Simulation summary

- ordered FeCo₂Al₀.₅Ga₀.₅ [P4/nmm, No. 129], 2:2 superlattice: DFT (PBEsol) mean atomic volume 11.1 Å^3/atom
- MgP₂ [I4₁22, No. 98]: DFT (PBEsol) mean atomic volume 21.1 Å^3/atom
- Zr2PtCo3Si4 [P-4m2]: hybrid DFT (HSE06) mean atomic volume 13.7 Å^3/atom
- Ru2Ni4Al2C [P4/mmm]: SCAN+rVV10 mean atomic volume 11.3 Å^3/atom
- LaPtGaN [P4/nmm, No. 129]: PET-OMat-S (machine-learned potential) mean atomic volume 17.9 Å^3/atom
- 2H delafossite silver aluminium oxide: DFT (r2SCAN) mean atomic volume 11.0 Å^3/atom [experimental value: volume = 11.09 Å³/atom (diffraction)]
- 1T-titanium disulphide: rVV10 mean atomic volume 19.5 Å^3/atom [experimental value: volume = 19.14 Å³/atom (diffraction)]
- CaCdO₂ [P4/mmm, No. 123], 1:1 superlattice: DFT (r2SCAN) mean atomic volume 13.4 Å^3/atom